ScRu (R-3m), neutral Sc-on-Ru antisite, under +2% of biaxial strain in the (111) plane, 32-atom cell, Sc-rich; LDA (remark: doubtful: it includes the strain energy of another functional's geometry); formation energy -1.05 eV
K3RbPd6Te8 (C2, monoclinic); PBE; mean distance from Rb to its 15 nearest neighbours 3.960 Å; mean distance from K to its 15 nearest neighbours 3.929 Å
PdNiSi2(1 0 0) surface (P2_1, monoclinic), thickness t = 9.0 Å; PBEsol; work function 4.97 eV
Mg (R-3m); PBE; density of states within about 0.2 eV of the Fermi level 0.397 states/eV per atom
HfTiO4 (Pmc21), neutral Hf interstitial, 24-atom cell; HSEsol; calculated widest gap near the Fermi level 3.220 eV; calculated gap between filled and empty levels 0.790 eV; net spin moment of the cell 0.000 μB; largest spin moment on one atom 0.725 μB [experimental value: HfTiO4 (orthorhombic, Pbcn): optical gap = 3.42 eV (nanostructure, nanocrystalline sputtered film, allowed indirect transition, optical transmission)]
Na6S5O (P31m, trigonal); PBEsol; mean electron effective mass 0.35 electron masses
MoSSe (P-6m2), neutral Se-on-S antisite, 24-atom cell, from the pure elements; vdW-DF-cx (remark: doubtful: it includes the strain energy of another functional's geometry); formation energy 0.51 eV
Li2Si (R-3m, rhombohedral), In substitutional on Si, on 1 of 8 sublattice sites; PBEsol; density of states within about 0.4 eV of the Fermi level 0.197 states/eV per atom
MgZnNF (P-6m2), (11-20) surface, 7.0 Å film; HSEsol; ionization potential 5.40 eV
ordered Ga0.6Al0.4P(11-20) surface (R3m, rhombohedral), thickness t = 7.8 Å; PBE; surface energy 0.79 J/m²
TiWCN (P3m1, trigonal); MACE-MPA-0 (machine-learned potential); elastic constant C44 23.37 GPa; Poisson's ratio (Hill average) 0.382
zincite (ZnO), (10-10) slab, thickness t = 8.5 Å; r2SCAN; calculated smallest direct gap 1.378 eV [experimental value: bulk ZnO (P63mc): band gap = 3.2 eV (300 K)]
InGaAlP3(0 1 0) surface (Imm2, orthorhombic), thickness t = 4.0 Å; BLYP+D3; calculated band gap 1.79 eV
Sn2Pt2SSe7 (P3m1, trigonal), neutral Se interstitial, supercell size: 36 atoms, reference: pure elements; PET-MAD-S 1.6 (machine-learned potential) (remark: doubtful: it includes the strain energy of another functional's geometry); formation energy 3.07 eV
TiMoSi2(1 0 0) surface (Pmn2_1, orthorhombic), thickness t = 3.9 Å; PBE; work function 4.45 eV
ordered NiGe0.5Si0.5 (Pmc2_1, orthorhombic); PBE; formation energy -0.39 eV per atom
HgCd2S2Se(11-20) surface (P3m1, trigonal), thickness t = 4.3 Å; PBE; mean distance to the nearest neighbour 2.513 Å; distance between the film's outermost nuclei 2.829 Å; shortest distance between two atoms 2.484 Å
Ni4AgZn5 (P4/mmm, tetragonal); MACE-MPA-0 (machine-learned potential); formation energy -0.20 eV per atom
hcp In, substitutional vanadium impurity, on 1 of 36 sublattice sites; PBE; substitution energy 1.52 eV
WSSe (Cm, monoclinic); optB86b-vdW; calculated band gap 0.88 eV [experimental value: WSSe (P3m1): optical gap = 1.84 eV (film, 1 layer, photoluminescence band centre)]
ordered CaTe0.75Se0.25 (Pm-3m, cubic), neutral Ca monovacancy (next to 6 Te), supercell size: 32 atoms, reference: pure elements; SevenNet-0 (machine-learned potential); formation energy 3.81 eV
PbSiGe2(1 0 0) surface (Pmn2_1, orthorhombic), thickness t = 6.3 Å; PBE; mean distance to the nearest neighbour 2.506 Å; distance between the film's outermost nuclei 5.205 Å; shortest distance between two atoms 2.402 Å
galena (PbS) (Fm-3m), (001) surface, 15.0 Å film; HSEsol; ionization potential 4.78 eV [experimental value: PbS (Fm-3m): ionisation energy = 5 eV (photoemission threshold)]
ordered Hg0.5Zn0.5S(11-20) surface (P3m1, trigonal), thickness t = 7.9 Å; revPBE; calculated band gap 1.69 eV
Ge2SiC(11-20) surface (P3m1, trigonal), thickness t = 5.4 Å; PBE; surface energy 0.83 J/m²
Cu3Al (Pmmn, orthorhombic); PBEsol; density of states within about 0.2 eV of the Fermi level 0.316 states/eV per atom
hcp Ru (P63/mmc), (0001) surface, 12.7 Å film; PBEsol; density of states within about 0.2 eV of the Fermi level 0.969 states/eV per atom
ordered Hf0.5Zr0.5Se2(11-20) surface (R-3m, rhombohedral), thickness t = 7.5 Å; PBE; surface energy 0.27 J/m²
alpha-Si3N4 (P31c), B substituting for Si (site 2 of 2), 1 in 12; PBEsol (remark: doubtful); net spin moment of the cell 0.449 μB; largest spin moment on one atom 0.034 μB
SiS2 (P21/c), sheet, 3 layers; r2SCAN+rVV10; cleavage energy 0.23 J/m²
ilmenite-type ZnGeO3(11-20) surface (R-3, rhombohedral), thickness t = 7.5 Å; rigid-ion Morse (force field); surface energy 1.86 J/m²
KNdO2 (R-3m); MACE-MPA-0 (machine-learned potential); volume 18.4 Å³ per atom